DFT results

Task: estimate the a learned potential, Reuss's bound at 300 K, on a structure that the potential relaxed and DFT didn't result for MgCN2 (R-3m).
Answer: MLIP-predicted bulk modulus (Reuss average) at room temperature 91.7 GPa

Q: What does a learned potential, Reuss's bound at 300 K, on a structure that the potential relaxed and DFT didn't give for MgZnTi2O6 (R3, #146)?
A: The MLIP-predicted bulk modulus (Reuss average) at room temperature is 178.5 GPa.

Q: What does a learned potential, Reuss's bound at 300 K, on a structure that the potential relaxed and DFT didn't give for In2GeTe (I-42d, #122)?
A: The MLIP-predicted bulk modulus (Reuss average) at room temperature is 45.1 GPa.

Task: estimate the a learned potential, Reuss's bound at 300 K, on a structure that the potential relaxed and DFT didn't result for half-Heusler ZrIrAs (F-43m).
Answer: MLIP-predicted bulk modulus (Reuss average) at room temperature 175.9 GPa

Q: What does a learned potential, Reuss's bound at 300 K, on a structure that the potential relaxed and DFT didn't give for chalcopyrite ZnSiP2?
A: The MLIP-predicted bulk modulus (Reuss average) at room temperature is 93.2 GPa.
In experiments on it, the bulk modulus is 97.5 GPa (powder).

Task: estimate the a learned potential, Reuss's bound at 300 K, on a structure that the potential relaxed and DFT didn't result for Zn4SeS3 (I-42m, #121).
Answer: MLIP-predicted bulk modulus (Reuss average) at room temperature 75.5 GPa

Task: estimate the a learned potential, Reuss's bound at 300 K, on a structure that the potential relaxed and DFT didn't result for NaCl-type LaSb.
Answer: MLIP-predicted bulk modulus (Reuss average) at room temperature 58.5 GPa
Experiment gives it a bulk modulus of 71.5 GPa.

Task: estimate the a learned potential, Reuss's bound at 300 K, on a structure that the potential relaxed and DFT didn't result for Mg2Ge3O8 (C2/m, #12).
Answer: MLIP-predicted bulk modulus (Reuss average) at room temperature 158.3 GPa

Q: What does a learned potential, Reuss's bound at 300 K, on a structure that the potential relaxed and DFT didn't give for Ti8C3N4 (C2/m, #12)?
A: The MLIP-predicted bulk modulus (Reuss average) at room temperature is 247.9 GPa.

Q: What does a learned potential, Reuss's bound at 300 K, on a structure that the potential relaxed and DFT didn't give for ZnWO4 (P2/c, #13)?
A: The MLIP-predicted bulk modulus (Reuss average) at room temperature is 153.1 GPa.
Measurements on ZnWO4 (P2/c) find a bulk modulus of 145 GPa (wolframite).

Task: estimate the a learned potential, Reuss's bound at 300 K, on a structure that the potential relaxed and DFT didn't result for CuGa2AsS2 (I-4m2, #119).
Answer: MLIP-predicted bulk modulus (Reuss average) at room temperature 78.8 GPa

Task: estimate the a learned potential, Reuss's bound at 300 K, on a structure that the potential relaxed and DFT didn't result for La4BiTe3 (I4/mmm, #139).
Answer: MLIP-predicted bulk modulus (Reuss average) at room temperature 58.9 GPa

Q: What does a learned potential, Reuss's bound at 300 K, on a structure that the potential relaxed and DFT didn't give for Ti3CAs (Cmcm, #63)?
A: The MLIP-predicted bulk modulus (Reuss average) at room temperature is 162.9 GPa.

Task: estimate the a learned potential, Reuss's bound at 300 K, on a structure that the potential relaxed and DFT didn't result for MgAl2O4 spinel (Fd-3m, #227).
Answer: MLIP-predicted bulk modulus (Reuss average) at room temperature 199.1 GPa
In experiments on it, the bulk modulus is 196 GPa (spinel).

Q: What does a learned potential, Reuss's bound at 300 K, on a structure that the potential relaxed and DFT didn't give for spinel ZnCr2O4?
A: The MLIP-predicted bulk modulus (Reuss average) at room temperature is 196.7 GPa.
In the lab, it shows a bulk modulus of 183.1 GPa (spinel).

Q: What does a learned potential, Reuss's bound at 300 K, on a structure that the potential relaxed and DFT didn't give for Ga2Te5 (I4/m, #87)?
A: The MLIP-predicted bulk modulus (Reuss average) at room temperature is 23.9 GPa.

Q: What does a learned potential, Reuss's bound at 300 K, on a structure that the potential relaxed and DFT didn't give for HfTa2B4 (Immm, #71)?
A: The MLIP-predicted bulk modulus (Reuss average) at room temperature is 275.9 GPa.

Task: estimate the a learned potential, Reuss's bound at 300 K, on a structure that the potential relaxed and DFT didn't result for Al2GeTe (I-42d, #122).
Answer: MLIP-predicted bulk modulus (Reuss average) at room temperature 57.2 GPa